PBEsol+SOC gives a zirconium-on-niobium substitution in Co5 Nb1 (F4̄3m) (1 of 4 replaced) a density of states within about 0.4 eV of the Fermi energy of 1.437 states/eV per atom, a net spin magnetic moment per cell of 24.02 μB, a maximum local spin moment of 1.607 μB and a maximum absolute site-resolved orbital moment m_orb of 0.090 μB. r²SCAN+rVV10 predicts that cinnabar-type mercuric oxide has an a-axis lattice constant of 3.567 Å and a c-axis lattice parameter of 8.732 Å. As measured, it has a = 3.577, c = 8.681 Å (trigonal). WC gives a cadmium-on-indium substitution in a sheet of Ga1 In1 Se1 Te1 (1 of 9 replaced) (remark: doubtful) a work function φ of 4.91 eV. SevenNet-0 (machine-learned potential) gives Al1 Ga3 Pt2 Sc2 (Cm) a VRH shear modulus G of 19.88 GPa, a VRH Young's modulus of 56.22 GPa, a polycrystalline Poisson's ratio ν (Hill average) of 0.414, an isotropic aggregate VP of 3.983 km/s, a vt (polycrystal) of 1.523 km/s and a Debye temperature from elastic constants of 198.7 K. DFT (r2SCAN) gives an arsenic-on-oxygen substitution (next to 2 Mo and 1 Zn) in Mo3 O8 Zn2 (P6₃mc) (1 of 16 replaced) (remark: doubtful: the cells may differ in a second way, such as a distortion that only some of them made, so their differences needn't come from the stated change) a theoretical max. energy gap near EF of 0.380 eV. When undoped Mo3 O8 Zn2 (P63mc) is measured, the band gap is 1.55 eV (single crystal, photoelectrochemical photocurrent spectrum). vdW-DF3-opt1 gives a neutral Mg vacancy (next to 4 Ga and 8 Mg) in Mg6GaSn (P4/mmm) (32-atom cell, from the pure elements) a defect formation energy of 0.53 eV. DFT (LDA) gives a neutral native chlorine interstitial in Cl6 In1 Ni1 Rb1 (P312) (27-atom supercell, referenced to the pure elements) (remark: doubtful: it includes the strain energy of another functional's geometry) a defect formation energy of 0.25 eV. hybrid DFT (HSE06) predicts that Au1 C2 Nb4 Si1 (P6̄m2) has a theoretical band gap of 0.00 eV. SevenNet-0 (machine-learned potential) gives Al3 Ni4 Zn1 (P4/mmm) an elastic stiffness constant C44 of 62.86 GPa and a polycrystalline Poisson's ratio ν (Hill average) of 0.406. DFT (r2SCAN) predicts that the (100) face of ordered InP₀.₅As₀.₅ (Pca2₁) (slab thickness = 7.3 Å) has a mean nearest-neighbour distance of 2.557 Å, a slab thickness between the outermost nuclei of 6.830 Å and a shortest nearest-neighbor distance of 2.513 Å. hybrid DFT (HSE06) predicts that a selenium-on-boron substitution in AlB2-type scandium diboride (1 of 16 replaced) has an energy of substitution of 1.96 eV. PET-OMAD-S (machine-learned potential) gives As3 La2 Pd4 Te1 (P4̄m2) (remark: doubtful: it relaxed to a cell whose proportions differ from the given one's by over 8%) a bulk modulus B of 108 GPa. vdW-DF2 gives Mo5 Nb1 W4 (P4/mmm) a density of states within about 0.4 eV of the Fermi energy of 0.543 states/eV per atom. vdW-DF3-opt1 predicts that ordered Ta₀.₅Nb₀.₅W (P4/mmm) has a density of states within about 0.2 eV of the Fermi energy of 0.691 states/eV per atom and a mean Fermi velocity ⟨vF⟩ of 6.603 10⁵ m/s. HSE12 predicts that Rb2 Te5 (C2/m) has a theoretical band gap of 1.23 eV. HISS gives Fe3 Ga3 Hf1 Ir3 Ti2 (Imm2) a theoretical band gap of 1.79 eV. DFT (PBEsol) gives TiTa2C2 (C2/c) a frequency of the lowest Γ-point optical mode (negative values denote imaginary frequencies) of 105.9 1/cm. MS0 gives the (100) surface of Nb2Co2In (P4/mbm) (10.5 Å film) a work function φ of 4.08 eV. hybrid DFT (HSE06) gives a neutral interstitial oxygen atom in Hg2 Se1 Te5 Zn4 (P3m1) (36-atom supercell, referenced to the pure elements) (remark: doubtful: it includes the strain energy of another functional's geometry) a defect formation energy of -0.10 eV. PET-OMat-S (machine-learned potential) predicts that Au3 Bi5 Sb1 (P31m) has a cell volume per atom of 27.2 A^3/atom. HSEsol predicts that the neutral antimony vacancy (4-fold site) in Ni1 Rh4 Sb3 Sr2 (P4̄m2) (30-atom simulation cell) has a density of states within about 0.4 eV of the Fermi energy of 0.424 states/eV per atom, an electron spin polarization in an energy window around EF of -16.79 %, a net spin magnetic moment per cell of 4.24 μB and a maximum local spin moment of 1.275 μB. DFT (r2SCAN) predicts that a molybdenum-on-bismuth substitution in Bi1 Ge1 La4 Te2 (P2/m) (1 of 4 replaced) has an a-axis lattice constant of 8.012 Å, a cell parameter along the b axis of 4.557 Å, a c-axis lattice parameter of 7.903 Å, a mean dopant–neighbour distance over the 6 closest atoms of 2.928 Å and a change in cell volume per atom of -0.888 %. hybrid DFT (HSE06) predicts that a (001) slab of ordered Sc₀.₅Al₀.₅N (around 8 Å thick, {100} surface in the parent cubic setting) has a theoretical band gap of 1.91 eV. HSEsol gives the (101̄0) face of Al1 Ba1 Cu2 (P6₃/mmc) (slab thickness = 3.7 Å) a theoretical band gap of 0.00 eV.